Compound  Symmetry  Case  measured  Theory  Remark  Result
titanium aluminide  P-6m2  (0001) plane strained biaxially by +1%  -  DFT (PBE)  -  lowest zone-centre optic mode frequency (negative when imaginary) 181.2 cm^-1
Ru4Co  P-3m1  -  -  PET-OMat-S (machine-learned potential)  -  K0 266 GPa
PdPb2  I4/mcm  +1.5% uniaxial strain along [001]  unstrained PdPb2 (I4/mcm): volume = 22.95 Å³/atom (diffraction)  DFT (r2SCAN)  -  volume per atom 23.8 A^3/atom
Cs2Cu2Cl3Br3  Cm  -  -  DFT (PBEsol)  doubtful  magnetization M 0.19 Bohr magnetons per atom
HfTlAlBi2  P-4m2  -  -  PET-OMAD-S (machine-learned potential)  -  volume per atom 31.0 A^3/atom
zirconium disulfide  Pca21  P = 7.5 GPa  ZrS2 (hexagonal, P-3m1) at ambient pressure: density = 3.82 g/cm³ (298 K)  DFT (r2SCAN)  -  lattice constant a 6.347 Å; b 5.926 Å; c-axis lattice parameter 6.002 Å; crystallographic density Dx 4.571 g cm⁻³; average nearest-neighbor distance 2.501 Å; d_avg (S site to first-shell neighbours) 2.583 Å
PZT 50/50  Pmm2  P = 10 GPa  -  DFT (r2SCAN)  -  maximum first-shell Zr–neighbour separation r_max 2.166 Å; dilatation ΔV/V -6.901 %
rutile-type tungsten dioxide  -  -  -  r2SCAN+SOC  -  density of electronic states g(E) within roughly 0.2 eV on either side of the Fermi level 0.229 states/eV per atom
SrMnSO2  P4/mmm  -  -  DFT (PBE)  doubtful: it includes the strain energy of another functional's geometry  formation energy -1.59 eV atom⁻¹
Al3As2Sb  I-4m2  keeping the Ga3As2Sb lattice  -  DFT-LDA  -  lowest zone-centre optic mode frequency (negative when imaginary) 70.69 cm^-1
PtPdF8  C2  -  -  DFT (PBE)  -  min. Pt–1NN distance 1.891 Å; maximum first-shell Pt–neighbour separation r_max 2.041 Å
tungsten trioxide  Cmcm  uniaxial strain ε = +1.2% along [001]  unstrained WO3 (P21/c): density = 7.16 g/cm³ (specific gravity)  DFT (r2SCAN)  -  lattice constant a 5.446 Å; b 5.477 Å; c-axis lattice parameter 7.570 Å; crystallographic density Dx 6.819 g cm⁻³; average nearest-neighbor distance 1.819 Å; min. W–1NN distance 1.788 Å